When TaW (#227) is calculated with DFT-PBEsol (remark: doubtful), the average Fermi velocity is 6.862 10⁵ m/s. When rocksalt TiN (+2% biaxial strain in the (111) plane) is calculated with GW (G0W0 from PBEsol), the D(E) averaged from about 0.2 eV below to about 0.2 eV above EF is 0.409 states/eV per atom and the average Fermi velocity is 7.333 10⁵ m/s. When AuNaS2 (#12) is calculated with DFT-PBEsol, the Debye temperature ΘD from the average sound velocity is 189.1 K. When MoP (#194) is calculated with DFT-PBEsol, the polycrystalline longitudinal elastic wave velocity vl is 7.723 km s⁻¹, the aggregate shear-wave velocity VS is 4.574 km s⁻¹ and the Debye temperature ΘD from the average sound velocity is 623.5 K. When MoP (hexagonal WC-type, P-6m2) is measured, the Debye temperature is 573 K (single crystal, calorimetric, specific heat). We ran DFT-PBEsol on Mg4SSe2Te (#115) and found that its bulk modulus B is 46 GPa. We ran DFT-PBEsol on Al6Ga2Co (#189) and found that its bulk modulus B is 89 GPa. When SnCu2BeTe4 (#82) is calculated with HLE17, the computed minimum direct band gap is 0.506 eV. When Ba2GeO4 (#40) is calculated with DFT-r2SCAN (remark: doubtful), the reciprocal of the direction-averaged inverse hole effective mass is 2.441 m₀. When AlGa2B2P5 (#8) is calculated with r²SCANh+SOC, the computed energy gap is 1.29 eV. When BiIn6Ca3Sb2 (#12) is calculated with DFT-PBEsol (remark: doubtful: the k-mesh, or the interpolation on it, may be too coarse), the maximum zone-centre phonon frequency ω_max of the modelled cell is 182.6 cm-1. We ran r²SCAN+D3(BJ)-ATM on K5NaO2Po (P4/mmm) (remark: without LO-TO splitting) and found that its maximum zone-center phonon frequency (no LO-TO splitting) is 433 cm-1. We ran DFT-HSE06 on InLaTe2 (#160) and found that its computed energy gap is 0.58 eV.